[vdW-DF-cx] β-thorium disilicide: formation energy = -0.7 eV atom⁻¹ [experiment: formation enthalpy = -174.1 kJ/mol (hexagonal, 298 K)]
[rev-vdW-DF2] Cd4As2I3 (Pa-3, cubic): volume per atom = 31 Å3/atom [experiment: volume = 30.46 Å³/atom (diffraction)]
[rVV10] NaInSe2 (R-3m, rhombohedral): unit cell dimension a = 4.067 Å, lattice parameter c = 20.975 Å [experiment: a = 3.972, c = 20.89 Å (powder, X-ray diffraction)]
[SCAN] B1 caesium fluoride: calculated smallest direct gap = 6.19 eV
[HSEsol] rhombohedral caesium germanium iodide: unit cell dimension a = 8.279 Å, lattice parameter c = 10.496 Å [experiment: a = 8.358, c = 10.61 Å (293 K, diffraction)]
[vdW-DF-cx] Ba2CuTeO6 (C2/m): unit cell dimension a = 10.200 Å, b = 5.694 Å, lattice parameter c = 10.211 Å, ∠(a, c) = 108.19 degrees
[revTPSS] rock-salt ytterbium monotelluride: volume per atom = 30 Å3/atom [experiment: volume = 32.31 Å³/atom (diffraction)]
[revPBE] B2 YIr (Pm-3m, cubic): unit cell dimension a = 3.449 Å [experiment: a = 3.4 Å]